Compound; Space group; System; Functional; Calculated VBM–CBM gap [eV]; expt.
FeB-type hafnium monosilicide (100); -; 13.8 Å thin film; rVV10; 0.00; -
S1 Se1 W1; R3m; 2D slab, thickness of 2 layers; PBE+D3(BJ); 1.08; S1 Se1 W1 (R3m): optical gap 1.77 eV (film, 1 layer, 295 K, micro-photoluminescence peak)